First-principles data

wurtzite gallium(III) arsenide (P6₃mc), -0.75% uniaxial strain along [0001] | GFN1-xTB (tight binding) | cell volume per atom: 24.0 Å^3/atom; vs measured: unstrained GaAs (F-43m): volume = 22.59 Å³/atom (diffraction)
CdMnS2 (C2/m), +3% biaxial strain in the (001) plane | DFT-LDA | maximum site-projected spin moment: 4.569 μ_B